Simulation summary

monoclinic gallium sesquioxide, -1.2% biaxial strain in the (100) plane | GFN1-xTB (tight binding) | volume per atom: 11 Å3/atom [expt.: unstrained Ga2O3 (C2/m): volume = 10.44 Å³/atom (273 K, diffraction)]
Cd₃MgS₃Se in P3m1, #156, at 4 GPa | optB88-vdW | volume per atom: 25 Å3/atom
ThCr2Si2-type SrCo2Si2 in I4/mmm | SG4 | volume per atom: 16 Å3/atom
MnBaAs in P4/nmm, #129 | HSEsol (remark: doubtful: it relaxed to a cell whose proportions differ from the given one's by over 8%) | volume per atom: 30 Å3/atom
W₂Ta₃ in I4/mmm, #139 | r²SCAN | volume per atom: 17 Å3/atom
RbCsAsBr₅ in Imm2, #44 | PBEsol | volume per atom: 37 Å3/atom
SnAu₂ in I4/mcm, #140 | SevenNet-0 (machine-learned potential) | volume per atom: 22 Å3/atom
Ga₂SiO₅ in Cmcm, #63 | HSE06 | volume per atom: 10 Å3/atom
SnAlCuTe₄ in I-4, #82 | MACE-MPA-0 (machine-learned potential) | volume per atom: 32 Å3/atom
NiFeP in P-62m, #189 | r²SCAN+rVV10 | volume per atom: 11 Å3/atom
ZnIrLa in P-6m2, #187, +2.4% uniaxial strain along [1-100] | SOGGA | volume per atom: 21 Å3/atom
LaPbSbO6 in P312 | r²SCAN | volume per atom: 15 Å3/atom
Cu₂Ca₂AsSb in Amm2, #38 | r²SCAN+SOC | volume per atom: 22 Å3/atom
Al₂GaN₃ in Imm2, #44 | PBEsol | volume per atom: 11 Å3/atom
AuTa in P4/mmm, #123, 3 + 3 superlattice | MACE-MPA-0 (machine-learned potential) | volume per atom: 18 Å3/atom
Y3CuAl3Sn2 in P-62m | HSE06 | volume per atom: 22 Å3/atom